DFT results

[r2SCAN] Al1 Co3 Ti2 [P4/mmm], neutral aluminum-site vacancy, 24-atom host supercell: density of states within about 0.4 eV of the Fermi level = 0.468 states/eV per atom, spin polarisation near the Fermi level = 41.05 %, net spin moment of the cell = 6.498 μB, largest spin moment on one atom = 1.305 μB
[PBEsol] Al3 In1 Mg8 Ru4 [Imm2]: density of states within about 0.4 eV of the Fermi level = 0.529 states/eV per atom, energy of mixing from Mg2RuIn and Mg2RuAl in the P63/mmc structure = 5.784 meV/atom
[MVS] B4 Ni1 Y1 [I4/mmm]: density of states within about 0.4 eV of the Fermi level = 0.252 states/eV per atom
[r2SCAN+SOC] Ca3 Ga9 Zn2 [C2/m], calcium-site tantalum (12-fold site), 1 out of 6: density of states within about 0.4 eV of the Fermi level = 0.301 states/eV per atom
[r2SCAN+rVV10] In2 La2 Ni1 Pt3 [P3m1], neutral nickel-on-platinum antisite defect (next to 3 In, 4 La, 1 Ni and 3 Pt), 32-atom host supercell: density of states within about 0.4 eV of the Fermi level = 0.507 states/eV per atom
[r2SCAN] L12 VPd3, vanadium-site potassium, 1 out of 8: density of states within about 0.4 eV of the Fermi level = 0.888 states/eV per atom, spin polarisation near the Fermi level = 48.29 %, net spin moment of the cell = 9.19 μB, largest spin moment on one atom = 1.706 μB
[OFR2] CaNi3Cu2 [P6/mmm]: density of states within about 0.4 eV of the Fermi level = 0.969 states/eV per atom
[PBEsol] ordered Hf0.25Zr0.75C [R-3m], carbon-site nitrogen (next to 6 Zr), 1 out of 16: density of states within about 0.4 eV of the Fermi level = 0.160 states/eV per atom
[WC] Ag13 In3 [Amm2] (remark: doubtful): density of states within about 0.4 eV of the Fermi level = 0.261 states/eV per atom
[PBEsol] HfSi2 [C2/c], Ga substituting for Hf, 1 in 10: density of states within about 0.4 eV of the Fermi level = 0.259 states/eV per atom
[BEEF-vdW] Pd2 Si2 U1 [Fmmm]: density of states within about 0.4 eV of the Fermi level = 1.333 states/eV per atom, largest spin moment on one atom = 2.145 μB; vs lab value: Pd2 Si2 U1 (I4/mmm): ordered moment = 1.96 μB (powder, for U, 4.2 K, neutron diffraction)
[r2SCAN+SOC] Ba1 In2 Sb1 [P4mm], indium-site tin, 1 out of 16: density of states within about 0.4 eV of the Fermi level = 0.301 states/eV per atom
[HSE06] Al7 Ti3 [P-1]: density of states within about 0.4 eV of the Fermi level = 0.349 states/eV per atom
[PBEsol] Al3 Ti2 Zn3 [Pmmm], neutral zinc-site vacancy (next to 6 Al, 4 Ti and 2 Zn), 32-atom host supercell (remark: doubtful: the average over energy may be far from the value at the Fermi level itself, and can even change the other way): density of states within about 0.4 eV of the Fermi level = 0.408 states/eV per atom
[PBEsol] Ca2 Ga1 Ir2 Si1 [P4mm], calcium-site sodium (8-fold site), 1 out of 8: density of states within about 0.4 eV of the Fermi level = 0.386 states/eV per atom
[HSE06] Ir3 Mg1 Sb4 Sr2 [C222], iridium-site palladium (4-fold site), 1 out of 9: density of states within about 0.4 eV of the Fermi level = 0.343 states/eV per atom
[HSE06] Al5 Ti1 W2 [P4/mmm], neutral aluminum-on-tungsten antisite defect (next to 12 Al), 32-atom host supercell: density of states within about 0.4 eV of the Fermi level = 0.355 states/eV per atom
[WC] PdCuAl2 [P4/mmm]: density of states within about 0.4 eV of the Fermi level = 0.208 states/eV per atom
[HSE06] RhPt2Zn [Cmmm], neutral Zn-on-Pt antisite, 32-atom cell: density of states within about 0.4 eV of the Fermi level = 0.529 states/eV per atom
[AM05] Al2 Mg6 Sr1 [P4/mmm]: density of states within about 0.4 eV of the Fermi level = 0.450 states/eV per atom
[TM] Ir3 Mg1 Zr2 [P4/mmm], iridium-site nickel (next to 6 Ir, 4 Mg and 4 Zr), 1 out of 12: density of states within about 0.4 eV of the Fermi level = 0.557 states/eV per atom
[r2SCAN] Ag1 Cu1 S6 [P-1], neutral sulfur-site vacancy (next to 2 Cu and 1 S), 32-atom host supercell: density of states within about 0.4 eV of the Fermi level = 0.312 states/eV per atom
[PBEsol] Fe3 Ta1 V2 [P4/mmm], neutral vanadium-site vacancy, 24-atom host supercell (remark: doubtful): density of states within about 0.4 eV of the Fermi level = 0.889 states/eV per atom
[optB88-vdW] Au5Sb3 [Pmm2], neutral Sb vacancy (site 1 of 3), 32-atom cell: density of states within about 0.4 eV of the Fermi level = 0.401 states/eV per atom